First-principles data

crystal, symmetry, theory, bulk modulus [GPa], lab value
MnCoP8, P-1, DFT (r2SCAN), 113, -
1T-GeI2, -, r²SCAN+rVV10, 18, -
LiTiAlB6, P6mm, DFT (r2SCAN), 157, -
CdGe7P2, I-4m2, r²SCAN+rVV10, 73, -
MnB4, Pnnm, DFT (r2SCAN), 280, "MnB4 (monoclinic, Peierls-distorted, P21/c): bulk modulus = 254 GPa (synchrotron powder X-ray diffraction in diamond anvil cell)"
Al2Mo3O12, Ia-3d, DFT (r2SCAN), 69, -
AlCr2V3O12, C2/m, r²SCAN+U, 167, -
Zr6S, F222, DFT (r2SCAN), 102, -
LiH, P6_3/mmc, DFT (r2SCAN), 30, "LiH (NaCl, Fm-3m): bulk modulus = 36 GPa"
LiAlW2Si3N8, P2_1/m, DFT (r2SCAN), 123, -
Bi4Ti3O12, I-43d, r²SCAN+U, 43, -
CrHfSbO6, P4_2nm, r²SCAN+U, 219, -